Calculated properties

Compound	Space group	System	Theory	Remark	Computed E_g [eV]	measured
orthorhombic calcium metatantalate	-	on the r2SCAN structure	G₀W₀@r2SCAN	-	5.55	CaTa2O6 (phase not stated): band gap 4.0 eV
γ-Ge3N4	Fd-3m	-	B3LYP	-	3.66	-
indium(III) fluoride	R-3c	on the r2SCAN structure	QSGW	-	10.69	band gap 8.2 eV
HoNiSb	F-43m	-	LAK	4f levels left out	0.52	band gap 0.15 eV (thermal activation gap)
SeO2	P42/mbc	-	MS2	-	3.84	-
Ba3ThSe7	Imm2	-	HSE06, corrected for spin-orbit coupling	-	1.83	-
Sr2SnS3F2	Pnma	-	optB88-vdW	-	1.89	Sr2SnS3F2 (orthorhombic): band gap 3.06 eV
rock-salt strontium sulphide	-	on the r2SCAN+rVV10 structure	DD-RSH-CAM with spin-orbit coupling	-	4.23	band gap 4.3 eV (face-centred cubic)
galena (PbS)	Fm-3m	on the r2SCAN+rVV10 structure	r2SCANh	-	0.96	band gap 0.41 eV (direct)
ytterbium monotelluride	Fm-3m	-	r2SCAN+rVV10	-	0.00	band gap 2.0 eV
wurtzite gallium(III) nitride	P6_3mc	on the r2SCAN structure	PBE0	-	3.88	band gap 3.4 eV (wurtzite, at Γ)
Sr-åkermanite (distrontium magnesium disilicate)	-	-	DFT-PBE	-	4.52	optical gap 7.0 eV (roughly, between 10 K and room temperature, from the excitation spectra of Eu²⁺)
stannite-type copper cadmium tin selenide	-	-	DFT-PBEsol	-	0.00	band gap 0.94 eV (stannite, direct)
scheelite-type barium molybdate(VI)	I4_1/a	-	revPBE+D3	-	4.04	optical gap 4.47 eV (scheelite, powder, ball-milled 30 min at 850 rpm, crystallite size 27 nm, UV-Vis absorption)
Pb3BiV3O12	Cc	on the r2SCAN structure	r2SCANh	-	3.58	-
manganese thiophosphate	C2/m	-	AM05	it relaxed far from the starting structure	1.05	band gap 3.0 eV (monoclinic)